DFT results

[r²SCAN] BaCu11 (I4_1/amd): heat of formation = 0.0 eV atom⁻¹
[r²SCAN] ZnGa5HfN7 (P1): heat of formation = -0.7 eV atom⁻¹
[r²SCAN+rVV10] ordered Mg0.75Zn0.25O (I4/mmm): heat of formation = -2.7 eV atom⁻¹
[r²SCAN] Cs2Ge5La3Se7Y3 (P1): heat of formation = -1.5 eV atom⁻¹
[r²SCAN] MnN32Si15 (R-3): heat of formation = -0.6 eV atom⁻¹
[r²SCAN+rVV10] GePa2Se (I4_1/amd): heat of formation = -1.0 eV atom⁻¹
[r²SCAN] O6Sr4V (R-3c): heat of formation = -3.0 eV atom⁻¹
[r²SCAN+rVV10] As2CuSb (P-4m2): heat of formation = 0.1 eV atom⁻¹
[r²SCAN+rVV10] Ba2Cs3Nb2O8 (Cmcm): heat of formation = -2.7 eV atom⁻¹
[r²SCAN] AcCu4La (C2/m): heat of formation = -0.2 eV atom⁻¹
[r²SCAN+rVV10] B6ErHoTa (P6mm): heat of formation = -0.8 eV atom⁻¹
[r²SCANh] O48Pb15PdTi12Zr4 (Cm): heat of formation = -2.6 eV atom⁻¹
[r²SCAN] LaPt3Ga4 (P4/mmm): heat of formation = -0.9 eV atom⁻¹
[r²SCAN] Ca3CuGa2P3S (R3m), non-spin-polarized: heat of formation = -1.1 eV atom⁻¹
[HSEsol] alpha-gallium oxyhydroxide (Pnma): heat of formation = -1.7 eV atom⁻¹ [experiment: formation enthalpy -1.827 eV/atom (powder, from solubility measurements and heat-capacity entropy)]
[r²SCAN+rVV10] BaSn2Bi (P4/mmm): heat of formation = -0.5 eV atom⁻¹
[HSE] O20Sn7Zr3 (P2/c): heat of formation = -2.2 eV atom⁻¹
[r²SCAN] Al2O12PbSb2Sr3 (P-4m2): heat of formation = -2.5 eV atom⁻¹
[r²SCAN] AsLa3Te3 (P2_13): heat of formation = -1.8 eV atom⁻¹
[HSE] HgHfO3 (P-1): heat of formation = -2.3 eV atom⁻¹
[r²SCAN+U] B6CuO13Zn3 (Cm): heat of formation = -2.3 eV atom⁻¹
[r²SCAN] NbNiSi (Pnma): heat of formation = -0.8 eV atom⁻¹
[r²SCAN+rVV10] F32Ge7Hf3TcTi (P1): heat of formation = -2.9 eV atom⁻¹
[r²SCAN+rVV10] Cl5In7Te8 (P321): heat of formation = -0.6 eV atom⁻¹